Simulation summary

K2Ag2SiGeO6 in C2, Ni substituting for Ag (site 2 of 2), 1 in 6 by r2SCAN meta-GGA (remark: doubtful) -> calculated widest gap in the density of states around E_F 0.523 eV
ordered NaBr0.75Cl0.25 in Pm-3m, #221, Te substituting for Br (TeBr), 16.7% Te doping by rVV10 -> calculated widest gap in the density of states around E_F 2.409 eV, calculated electronic gap between occupied and empty levels 0.000 eV
Sn5SiGe6 in P3m1 by HSEsol -> calculated widest gap in the density of states around E_F 0.417 eV, calculated electronic gap between occupied and empty levels 0.417 eV
cotunnite PbF2 by HSE03 -> calculated widest gap in the density of states around E_F 5.506 eV, calculated electronic gap between occupied and empty levels 5.506 eV [measured: PbF2 (phase not stated): band gap 5.8 eV (300 K)]
ordered In0.5Ga1.5O3 in R3, #146, Zn substituting for Ga (ZnGa) (site 2 of 3), 16.7% Zn doping by GGA-PBE -> calculated widest gap in the density of states around E_F 1.828 eV, calculated electronic gap between occupied and empty levels 0.000 eV [measured: In0.5Ga1.5O3 (alloy): band gap 4.55 eV (PLD film)]
ordered Mg0.4Zn0.6S0.8Se0.2 in Cm, #8, neutral missing Mg atom (VMg) (next to 3 S and 1 Se), periodic cell with 30 atoms by GGA-PBEsol (remark: doubtful: the moment doesn't fit the electron count, so bands are partly filled on this k-mesh) -> calculated widest gap in the density of states around E_F 1.860 eV, calculated electronic gap between occupied and empty levels 0.000 eV
GaAlO3 in Cm, Ti substituting for Ga (4-fold site), 1 in 6 by HSE06+D3(BJ)-ATM -> calculated widest gap in the density of states around E_F 3.092 eV, calculated electronic gap between occupied and empty levels 2.058 eV, total spin magnetic moment of the cell 1 μ_B, highest spin moment of any atom 0.630 μ_B [measured: GaAlO3 (alloy, R-3c): band gap 6.45 eV (film, XPS energy-loss onset)]
GeSi2N4 in P2_1/m, #11, C substituting for N (CN) (site 2 of 4), site fraction 1/16 by GGA-PBEsol -> calculated widest gap in the density of states around E_F 2.574 eV, calculated electronic gap between occupied and empty levels 0.577 eV
Na2ZnSe2 in Ibam by PBE+D4 -> calculated widest gap in the density of states around E_F 1.762 eV, calculated electronic gap between occupied and empty levels 1.762 eV [measured: band gap 2.9 eV (powder, diffuse reflectance)]
B3 AlSb, In substituting for Al (InAl), site fraction 1/16 by mBJ -> calculated widest gap in the density of states around E_F 1.706 eV, calculated electronic gap between occupied and empty levels 1.706 eV [measured: undoped AlSb (sphalerite, F-43m): band gap 1.6 eV (298 K)]
TiSn3S7Se, 2D form by HSE03 -> calculated widest gap in the density of states around E_F 1.171 eV, calculated electronic gap between occupied and empty levels 1.171 eV
ordered Cd0.5Zn0.5S0.5Se0.5 in Pmm2, #25, Al substituting for Zn (AlZn), 12.5% Al doping, +2% biaxial strain in the (010) plane ({100} in the parent tetragonal cell) by SCAN -> calculated widest gap in the density of states around E_F 1.256 eV, calculated electronic gap between occupied and empty levels 0.000 eV [measured: Cd0.5Zn0.5S0.5Se0.5 (wurtzite, P63mc): band gap 2.43 eV (film, 300 K, optical transmission)]
ordered Sn0.5Ge0.5O2 in P-42_1m, #113, In substituting for Sn (InSn), site fraction 1/4 by LAK -> calculated widest gap in the density of states around E_F 2.276 eV, calculated electronic gap between occupied and empty levels 0.000 eV
calcite CaCO3 in R-3c, #167, neutral missing Ca atom (VCa), periodic cell with 40 atoms by DFT-LDA -> calculated widest gap in the density of states around E_F 4.948 eV, calculated electronic gap between occupied and empty levels 0.000 eV
tetragonal SrTiO3, neutral missing O atom (VO) (4-fold site), periodic cell with 40 atoms by B3LYP (remark: doubtful: the moment doesn't fit the electron count, so bands are partly filled on this k-mesh) -> calculated widest gap in the density of states around E_F 2.993 eV, calculated electronic gap between occupied and empty levels 0.000 eV, total spin magnetic moment of the cell 0.999 μ_B, highest spin moment of any atom 0.200 μ_B [measured: undoped SrTiO3 (I4/mcm): band gap 3.2 eV (single crystal, 4.2 K, spectroscopic ellipsometry)]
W2MoS4Se2, 2D form by GGA-PBE -> calculated widest gap in the density of states around E_F 1.780 eV, calculated electronic gap between occupied and empty levels 1.780 eV